Formula; Space group; System; Functional; Ionization potential [eV]; experiment
rock-salt lithium bromide(001) surface; -; 10.8 Å thin film; SCAN; 6.9; -
theta-aluminum(III) oxide(100) surface; No. 12; 17.4 Å thin film; DFT-PBE; 6.8; -
GaS (gallium monosulfide); No. 166; nanosheet, number of layers: 2; PBE+D3(BJ); 6.0; GaS (P63/mmc): ionisation energy = 6.5 eV (ultraviolet photoemission in ultrahigh vacuum)
Na₂S (sodium monosulfide); No. 225; (110) facet, 6.8 Å thin film; DFT (LDA); 4.7; -